Compound & Symmetry & System & Method & Remark & Total magnetic moment per atom [μB/atom] & measured \\
\hline
Pd2NiGa & No. 123 & - & DFT-r2SCAN & - & 0.19 & - \\
ε-triiron nitride & - & - & HSE12s & - & 2.45 & saturation moment per atom 1.51 μB (average per Fe atom) \\
TiPt2Se4Te2 & No. 164 & +2% uniaxial strain along [11-20], other dimensions held & DFT-PBEsol & - & 0.03 & - \\
MgVO2 & No. 12 & -1% uniaxial strain along [100] & DFT-r2SCAN & - & 0.00 & - \\
CsCl-type NiMn & - & +3% uniaxial strain along [111] & HISS & - & 2.50 & - \\
TiIn6 & No. 225 & on the lattice of ZrIn6 & DFT (LDA) & doubtful & 0.00 & - \\
LaFeF6 & No. 225 & +1.6% biaxial strain in the (110) plane & DFT-PBEsol & - & 0.62 & - \\
VGaCo2 & No. 123 & - & r²SCAN+SOC & - & 0.50 & VGaCo2 (L2_1 Heusler, Fm-3m): saturation moment per atom 0.48 μB \\
Heusler Co2MnGa & - & - & DFT-HSE06 & - & 1.89 & saturation moment per atom 1.012 μB (L21 full Heusler (Cu2MnAl type), magnetometry) \\
PtNi3 & R-3m & +4.5% shear strain between [1-100] and [0001] & DFT-PBEsol & - & 0.58 & unstrained Ni0.75Pt0.25 (alloy): saturation moment per atom 0.44 μB \\
Al3VO4Cl4 & No. 42 & - & rVV10 & - & 0.17 & - \\
CrFeIr2 & No. 119 & - & DFT-HSE06 & - & 1.48 & - \\
YTi2Mn3 & No. 123 & on the lattice of YTi2Ru3 & DFT (LDA) & - & 0.63 & - \\
Pr2CoCu3B4 & C222 & - & DFT-HSE06 & - & 0.56 & - \\
iron monoaluminide (FeAl) & No. 74 & at 4 GPa & TPSS & doubtful: the cells may differ in a second way, such as a distortion that only some of them made, so their differences needn't come from the stated change & 0.80 & - \\
Ra2LaOsO6 & No. 225 & - & DFT-PBEsol & not the ground state & 0.28 & - \\